RbScS2 (space group P63/mmc, hexagonal) | DFT-LDA | volume 22.6 Å3/atom [observed: RbScS2 (R-3m): volume = 23.98 Å³/atom (293 K, diffraction)]
Sr3Fe3Si2NbO14 (space group P321, trigonal), moments aligned in the same direction | PBEsol+U | volume 13.3 Å3/atom
calcium titanium oxide (CaTiO3) (space group P4/mbm, tetragonal) | MACE-MPA-0 (machine-learned potential) | volume 11.5 Å3/atom [observed: CaTiO3 (Pnma): volume = 11.18 Å³/atom (diffraction)]
C30H20 (space group P-1) | rVV10 | volume 9.6 Å3/atom
B19 WIr (space group Pmma, orthorhombic) | r²SCAN+D3(BJ) | volume 14.7 Å3/atom [observed: volume = 14.78 Å³/atom (diffraction)]
Zr2TiSn2Se10 (space group P3m1, trigonal), ε_[1-100] = -2.4%, uniaxial | PET-MAD-S 1.6+D3(BJ) (machine-learned potential) | volume 24.7 Å3/atom
Hf2VSSe5 (space group P3m1, trigonal) | rev-vdW-DF2 | volume 22.7 Å3/atom
Sr2LiO2I (space group R-3m, rhombohedral) | SevenNet-l3i5 (machine-learned potential) | volume 24.5 Å3/atom
ZrSPo (space group Pnma, orthorhombic), ε_[100] = +3%, uniaxial | r²SCAN+D3(BJ) | volume 28.9 Å3/atom
InAl3BAs5 (space group Cm, monoclinic) | r2SCAN meta-GGA | volume 21.8 Å3/atom
Hf4TiV (space group Amm2, orthorhombic) | DFT (PBEsol) | volume 19.4 Å3/atom
Y12AlSn3 (space group P4/mmm, tetragonal) | r²SCAN-L | volume 27.8 Å3/atom